With DFT (LDA), we obtain for Al$_4$N$_3$P (Pm) ((001) biaxial strain, ε = +0.5%) a calculated band gap of 0.48 eV.

Calculations on HfSSe (P3m1) ([1-100]–[0001] shear strain: +6.75%) with DFT (r2SCAN) yield a calculated band gap of 0.75 eV.

With HSE06@PBE, we obtain for Cd$_8$S$_4$Te$_3$Se (P3m1) a calculated band gap of 0.85 eV.

With DFT (r2SCAN), we obtain for MoSn$_2$S$_6$ (R-3) a calculated band gap of 0.00 eV.

Calculations on Hf3SiO8 (Immm) with DFT (r2SCAN) yield a calculated band gap of 3.35 eV.

Calculations on SnSiO$_4$ (Cmmm) with DFT (PBEsol) yield a calculated band gap of 2.11 eV.

Calculations on ZrTi$_3$O$_8$ (P2/m) ((010) biaxial strain, ε = -2%) with hybrid DFT (HSE06) yield a calculated band gap of 3.59 eV.

With DFT (PBE), we obtain for RbYOTe (Pmm2) a calculated band gap of 0.22 eV.

Calculations on orthorhombic GeSe (ε_[001] = -0.75%, uniaxial) with r2SCAN+rVV10 yield a calculated band gap of 1.01 eV. In experiments on unstrained GeSe (Pnma), the band gap is 1.0 eV (single crystal, optical absorption).

Calculations on Sn$_2$SSe$_3$ (P-3m1) (at 0.5 GPa) with HSE06@PBE yield a calculated band gap of 1.28 eV.

Calculations on 1T-HfSe$_2$ (P-3m1) with SCAN yield a calculated band gap of 0.54 eV. Measurements on it find a band gap of 1.13 eV (CdI2 type, indirect, optical absorption).

Calculations on wurtzite MgO ((11-20) biaxial strain, ε = +1%) with PBE0@PBE yield a calculated band gap of 5.78 eV. As measured, unstrained MgO (Fm-3m) has a band gap of 7.7 eV (direct, optical).

Calculations on AsTaF$_8$ (Cmmm) (at 1.5 GPa) with HSE06@PBE yield a calculated band gap of 4.23 eV.

Calculations on Na$_8$Al$_3$InPb$_4$ (P-6m2) with DFT (PBEsol) yield a calculated band gap of 0.00 eV.

With optB88-vdW, we obtain for Mg2AsCl (R3m) a calculated band gap of 0.00 eV.

Calculations on HfWO$_5$ (Pm) with PBE0 yield a calculated band gap of 3.58 eV.

With DFT (PBE), we obtain for Ca$_2$HfZrO$_6$ (Fm-3m) (constrained to the Pb$_2$HfZrO$_6$ lattice) a calculated band gap of 3.46 eV.

With revPBE+D3(BJ), we obtain for orthorhombic SiS$_2$ a calculated band gap of 2.67 eV.

With DFT (r2SCAN), we obtain for a two-dimensional (2D) nanosheet of Hf$_2$S$_3$Se a calculated band gap of 1.33 eV.

Calculations on In4C3 (R-3m) with DFT (r2SCAN) yield a calculated band gap of 0.00 eV.

With DFT (PBEsol), we obtain for SnGeSiN$_4$ (Cm) ((001) biaxial strain, ε = +0.5%) a calculated band gap of 1.08 eV.

With HSE06@PBE, we obtain for K$_2$SnCSiO$_7$ (P2$_1$/m) a calculated band gap of 5.14 eV.

With PBE0, we obtain for PbFCl-type PbFBr (constrained to the PbFCl lattice) a calculated band gap of 4.29 eV.

With DFT (PBEsol), we obtain for Mg$_2$Co (P6$_2$22) a calculated band gap of 0.00 eV.